Calculated properties

| Compound | Space group | Method | Volume [Å³ per atom] | experimental value |
|---|---|---|---|---|
| indium (In) | R-3m | PBEsol | 26.0 | In (I4/mmm): volume 26.02 Å³/atom (diffraction) |